Simulation summary

1. SrScPt2Ga2 (space group P-3m1): optB88-vdW electronic density of states near the Fermi level (within about 0.2 eV) 0.579 states/eV per atom
2. Cu₄HfSc₅ (space group P4/mmm): r2SCAN meta-GGA mean atomic volume 18.2 Å^3/atom
3. Zn₂Pd₂AgAu₂ (space group C2/m): PET-OMat-S (machine-learned potential) incompressibility 118 GPa
4. Ba4Ag8SnBiAs6 (space group I-42m): GAM mean atomic volume 27.1 Å^3/atom
5. Cr₂LaSi₂ (space group I4/mmm), [110] axis strained by +1.6%, remaining dimensions unchanged: GGA-PBEsol mean NN distance 2.586 Å, minimum first-shell coordination distance d_min of La 3.118 Å, d_max from La to its first coordination shell 3.350 Å
6. InSe (space group P6₃/mmc), initial structure: wurtzite: r2SCAN+D3(BJ) stiffness matrix element C44 20.09 GPa, relative total energy (P63/mmc phase taken as zero) 231.8 meV per atom
7. Ni₄PtCo₃ (space group Cm): HSE06 hybrid DFT electronic density of states near the Fermi level (within about 0.2 eV) 0.218 states/eV per atom, electron spin polarization in an energy window around E_F -7.70 %, maximum spin magnetic moment on a single atom 2.198 μB
8. SnCoIrMn (space group F4̄3m), -1% uniaxial strain parallel to [110]: r2SCAN meta-GGA calculated band gap 0.00 eV
9. AuAgCs₂S₂ (space group P6̄m2): r2SCAN meta-GGA (remark: without LO-TO splitting) ω_max(Γ) 201 cm⁻¹
10. MoTe₂, sheet, in-plane ε_xx = ε_yy = +3.2%: AM05 WF 4.56 eV
11. Pb3SnSeTe2S (space group Pmm2), Pmm2 order with 62% unlike pairs: GGA-PBEsol energy relative to the Pmm2 ordering with 46% unlike pairs 26.49 meV per atom
12. Au₄Pd₄Mg (space group I4/mmm): SCAN (remark: doubtful: it includes the strain energy of another functional's geometry) formation enthalpy -0.34 eV per atom
13. C12H12N2Te2 (space group P-1), at 8 GPa: rVV10 mean atomic volume 8.7 Å^3/atom [experiment: C12H12N2Te2 (P-1) at ambient pressure: volume = 11.63 Å³/atom (93 K, diffraction)]
14. Ni₅ZrHf₄ (space group P4/mmm): PET-OMat-S (machine-learned potential) stiffness matrix element C44 32.48 GPa, polycrystalline Poisson's ratio ν (Hill average) 0.399, longitudinal wave velocity of the polycrystalline aggregate 4.009 km s⁻¹, v_t (polycrystal) 1.643 km s⁻¹, Debye temperature from elastic wave velocities 219.3 K
15. Ni₁₂Pd₃Mn (space group P4/mmm): HISS magnetic moment 0.96 μB per atom
16. Zn₆Cd₂SeSTe₆ (space group Cm): PBEsol0 calculated E_g^dir 2.170 eV
17. CoRu2Sb (space group Fm-3m), +1% biaxial strain in the (111) plane: GGA-PBEsol magnetic moment 0.68 μB per atom
18. Mg₃Ag₅ (space group C2/m): HSE06 hybrid DFT calculated band gap 0.00 eV
19. Ni₂TiHfGe₄ (space group P4mm): HSE06 hybrid DFT mean atomic volume 15.1 Å^3/atom
20. Al₅Ni₂Sc (space group Immm): GGA-PBEsol mean atomic volume 15.4 Å^3/atom
21. Bi₂AgPd₉ (space group P4/mmm), pressurized to 6 GPa: r2SCAN+SOC electronic density of states near the Fermi level (within about 0.4 eV) 0.589 states/eV per atom
22. MgPt₃ (space group I4/mmm): MACE-MPA-0 (machine-learned potential) formation enthalpy -0.50 eV per atom [experiment: MgPt3 (Pm-3m): formation enthalpy = -178 kJ/mol (powder, 298 K, solution calorimetry in tin)]
23. Al₇Pd₂Y₃ (space group R3̄m), +2% uniaxial strain parallel to [0001]: MACE-MPA-0 (machine-learned potential) elastic strain energy 3.145 meV per atom, uniaxial stress σ (positive in tension) 2.613 GPa
24. FeNi₂Nb (space group P4/mmm): rVV10 (remark: without LO-TO splitting) ω_max(Γ) 253 cm⁻¹